First-principles data

DFT-PBEsol gives ordered Ta0.5Nb0.5N (P-6m2, hexagonal) a volume of 10.4 Å³/atom.
DFT-PBEsol gives γ-lithium aluminium oxide a volume of 10.5 Å³/atom. Measurements on it find a volume of 10.52 Å³/atom (diffraction).
SevenNet-l3i5 (machine-learned potential) gives Na2LiRh3O6 (C2/m, monoclinic) a volume of 10.9 Å³/atom.
PET-OMat-S (machine-learned potential) predicts that ordered Cd0.2Zn0.8Se (R3m, rhombohedral) has a volume of 24.8 Å³/atom.
PET-OMat-S (machine-learned potential) gives In2AlP2Sb (Imm2, orthorhombic) a volume of 27.5 Å³/atom.
GFN1-xTB (tight binding) gives Ge5C3 (P-43m) a volume of 15.3 Å³/atom.
DFT-PBEsol gives LiGaVS4 (Imma, orthorhombic) a volume of 18.0 Å³/atom.
SevenNet-0 (machine-learned potential) predicts that CaRh2O4 (Fd-3m, cubic) has a volume of 12.9 Å³/atom. When CaRh2O4 (Pnma) is measured, the volume is 10.48 Å³/atom (diffraction).
DFT-r2SCAN predicts that SnSi3SSe7 (P1, triclinic) has a volume of 27.5 Å³/atom.
DFT-PBEsol predicts that BaGa3Sn2 (P-3m1, trigonal) has a volume of 24.9 Å³/atom.
SevenNet-0 (machine-learned potential) predicts that InAlGa2O6 (R3, rhombohedral) has a volume of 10.5 Å³/atom.
PET-OMat-S (machine-learned potential) gives KF (Fm-3m) a volume of 19.9 Å³/atom. As measured, KF (Fm-3m) has a volume of 19.11 Å³/atom (diffraction).
DFT-PBEsol predicts that MgZnCd4Te6 (Cm, monoclinic) has a volume of 32.9 Å³/atom.
MACE-MPA-0 (machine-learned potential) gives tin(IV) oxide (P3_221, trigonal) a volume of 19.4 Å³/atom. In the lab, SnO2 (P42/mnm) shows a volume of 11.92 Å³/atom (diffraction).
r2SCAN+D3(BJ) predicts that InTe (P63/mmc) has a volume of 36.1 Å³/atom. In the lab, InTe (Fm-3m) shows a volume of 29.22 Å³/atom (diffraction).
DFT-PBEsol gives MoW2GeSi5 (Cm, monoclinic) a volume of 13.6 Å³/atom.
WC gives Li2TaNbO6 (R3, rhombohedral) a volume of 10.6 Å³/atom.
rev-vdW-DF2 gives SnSb2Te4 (R-3m, rhombohedral) a volume of 32.6 Å³/atom. Experimentally, SnSb2Te4 (R-3m) has a volume of 31.94 Å³/atom (diffraction).
DFT-PBEsol gives LaCo2B2 (I4/mmm, tetragonal) a volume of 12.9 Å³/atom.
PBE+D3(BJ) predicts that InGaSe2 (Cm) has a volume of 27.0 Å³/atom.
PBE+D3 predicts that ordered InSb0.25P0.75 (P-43m, cubic) has a volume of 28.6 Å³/atom.
PET-OMAD-S+D3(BJ) (machine-learned potential) gives W3S3TeSe2 (Cm, monoclinic) a volume of 18.3 Å³/atom.
DFT-PBEsol predicts that villiaumite (sodium fluoride) has a volume of 12.4 Å³/atom. In experiments on NaF (Fm-3m), the volume is 12.49 Å³/atom (341 K, diffraction).
PET-OMAD-S (machine-learned potential) predicts that ordered HgSe0.5Te0.5 (P3m1, trigonal) has a volume of 31.7 Å³/atom.
DFT-PBEsol gives PtAg2H2 (C2/m) a volume of 11.4 Å³/atom.
PET-OMAD-S (machine-learned potential) predicts that Ti3Sn (Pm-3m) has a volume of 17.4 Å³/atom.
optB88-vdW gives MgSiAsP (I2_12_12_1, orthorhombic) a volume of 22.5 Å³/atom.
PBE+D3 predicts that InGa2N3 (Cmc2_1, orthorhombic) has a volume of 13.0 Å³/atom.
DFT-PBEsol gives BaPbHfZrO6 (Pmmm) a volume of 14.3 Å³/atom.
DFT-PBE gives Cs2Se3 (Cmc2_1, orthorhombic) a volume of 40.8 Å³/atom. As measured, Cs2Se3 (Cmc21) has a volume of 37.86 Å³/atom (diffraction).
PBE+D3 gives ordered ZnTe0.5Se0.5 (C2, monoclinic) a volume of 25.8 Å³/atom.
DFT-PBE gives L12 Ag3Au (Pm-3m) a volume of 17.8 Å³/atom.